First-principles data

Calculations on orthorhombic HfRhNiCu (Pmmm) (biaxial ε_∥ = -1.6%, (001) plane) with r²SCAN (remark: without LO-TO splitting) yield an ω_max(Γ) of 242 cm⁻¹. With HISS, we obtain for tetragonal Be2SSe (I-42d) (external pressure of 8 GPa) a calculated band-gap energy of 4.0 eV. Calculations on MgCd2S3 (Immm) with r²SCAN yield a calculated band-gap energy of 1.2 eV. With optB88-vdW, we obtain for tetragonal MnRh2Al3 (P4/mmm) (biaxial ε_∥ = +1.5%, (001) plane) a magnetic moment per atom of 0.3 Bohr magnetons per atom. Calculations on tetragonal TiRh2Cu (P4/mmm) with GGA-PBEsol yield a formation energy of -0.5 eV/atom. Calculations on tetragonal Sr4Cd4SiGe3 (I4mm) with GGA-PBEsol yield a D(E) averaged from about 0.4 eV below to about 0.4 eV above E_F of 0.263 states/eV per atom, an isotropic shear modulus μ (Hill approximation) of 29.68 GPa, a Young's modulus (Voigt–Reuss–Hill average) of 73.56 GPa, an elastic stiffness c11 of 85.38 GPa, an elastic stiffness c12 of 25.85 GPa and an elastic stiffness c13 of 30.31 GPa. With r²SCAN, we obtain for rhombohedral BeHg3TeS3 (R3m) (uniaxially strained by -1.6% along [1-100]) (remark: without LO-TO splitting) an ω_max(Γ) of 516 cm⁻¹. Calculations on hexagonal BaHOCl (P6_3mc) with HSE yield a calculated band-gap energy of 6.2 eV. With PET-MAD-S 1.6 (machine-learned potential), we obtain for trigonal RbGaPH (P3m1) an isotropic shear modulus μ (Hill approximation) of 26.65 GPa, a Young's modulus (Voigt–Reuss–Hill average) of 65.75 GPa, an elastic stiffness c11 of 97.91 GPa, an elastic stiffness c12 of 23.68 GPa, an elastic stiffness c13 of 23.74 GPa and an elastic stiffness c33 of 50.05 GPa. With r²SCAN, we obtain for cubic Tl3OI (Pm-3m) a theoretical density of 8.308 g/cm3, an average nearest-neighbor distance of 2.884 Å, an a of 5.326 Å and an average nearest-neighbor distance at the 2-coordinate Tl site of 2.663 Å. Calculations on Al2Se3 (Cc) (-2% biaxial strain in the (001) plane) with GGA-PBEsol yield a static k value of 10. Measurements on RbICl2 (Pnma) find a formation enthalpy of -491.3 kJ/mol (powder, reaction calorimetry with aqueous silver nitrate). Calculations on rhombohedral RbICl2 (R-3m) with HSE yield a formation energy of -1.2 eV/atom. In the lab, unstrained Sr2VO4 (I4/mmm) shows a volume of 13.22 Å³/atom (diffraction). Calculations on alpha-Sr2VO4 (biaxial ε_∥ = +0.8%, (100) plane) with r²SCAN yield a mean atomic volume of 13 A^3/atom. Calculations on tetragonal CsKH2I4 (I422) (external pressure of 1 GPa) with CHGNet 0.3.0 (machine-learned potential) yield a min. optical phonon freq. at Γ (imag. as negative) of -654.6 cm⁻¹. As measured, CaMg2N2 (P-3m1) has a band gap of 3.2 eV (trigonal P-3m1, powder, 300 K, diffuse reflectance). Calculations on trigonal CaMg2N2 (P-3m1) with DD-RSH-CAM yield a calculated band-gap energy of 3.6 eV. Calculations on Y2Se3 (P-3m1) with GW (G0W0@r²SCAN) yield a calculated band-gap energy of 2.1 eV. Calculations on FeGaGe (F-43m) with GGA-PBEsol yield a bulk modulus K of 140 GPa. With r²SCAN, we obtain for tetragonal Pt3AuZn4 (P4/mmm) an a of 2.863 Å, a lattice parameter c of 14.19 Å, a theoretical density of 14.90 g/cm3 and an average nearest-neighbor distance of 2.666 Å. With GGA-PBEsol, we obtain for rhombohedral K3Ag3Sb2 (R-3m) an elastic stiffness c33 of 41.18 GPa, an elastic stiffness c44 of 11.95 GPa, a Poisson's ratio from the Hill-averaged bulk and shear moduli of 0.286, a longitudinal wave velocity of the polycrystalline aggregate of 2.792 km/s, a S-wave velocity of the polycrystalline material of 1.528 km/s and an elastic-constant Debye temperature T_D of 163.5 K. With HISS, we obtain for rhombohedral Ba2HgCu (R3m) a mean atomic volume of 42 A^3/atom. Calculations on hexagonal HfZrAl (P6_3/mmc) with r²SCAN yield a ρλ along the c-axis of 8.729 10⁻¹⁶ Ω m². In experiments on BaPdGe3 (I4mm), a = 4.551 Å (single crystal, single-crystal X-ray diffraction). With r²SCAN, we obtain for tetragonal BaPdGe3 (I4mm) an a of 4.589 Å, a lattice parameter c of 10.36 Å, a theoretical density of 7.029 g/cm3, an average nearest-neighbor distance of 2.733 Å, a shortest center-to-vertex distance in the Ge coordination polyhedron of 2.544 Å and a maximum distance from Ge to its first-shell neighbors of 2.725 Å. Experiment gives unstrained ZnGeN2 (orthorhombic, Pna21) a band gap of 3.3 eV. Calculations on rhombohedral ZnGeN2 (R-3m) (biaxial ε_∥ = +1%, (10-10) plane) with HSE yield a calculated band-gap energy of 1.9 eV. With LDA, we obtain for tetragonal GaAl4Sb5 (I-4) a mean atomic volume of 29 A^3/atom. With PET-MAD-S 1.6 (machine-learned potential), we obtain for rhombohedral SrAg2Al (R-3m) a bulk modulus K of 45 GPa. With rev-vdW-DF2, we obtain for tetragonal Ir2Ni2GeSi (P4mm) a formation energy of -0.3 eV/atom. With HSE, we obtain for tetragonal Na3Hg2In3Te8 (P-4) a mean atomic volume of 38 A^3/atom. Calculations on Al2Se2Te (I41md) with PET-OMat-S (machine-learned potential) (remark: without LO-TO splitting) yield an ω_max(Γ) of 416 cm⁻¹. Calculations on orthorhombic Al2NP (Pmc2_1) with PET-OMat-S (machine-learned potential) yield an elastic-constant Debye temperature T_D of 649.5 K. Calculations on tetragonal Ni2ScGe2 (I4/mmm) with AM05 yield a min. optical phonon freq. at Γ (imag. as negative) of 95.99 cm⁻¹. With GGA-PBEsol, we obtain for monoclinic SnSi4O9 (C2) (lattice parameters set to SnGe4O9 values) a min. optical phonon freq. at Γ (imag. as negative) of 49.16 cm⁻¹, an ε_∞ (isotropic average) of 3.417 and a mean long-wavelength refractive index of 1.848. With optB88-vdW, we obtain for ZrTe2 (R-3m) a D(E) averaged from about 0.2 eV below to about 0.2 eV above E_F of 0.333 states/eV per atom.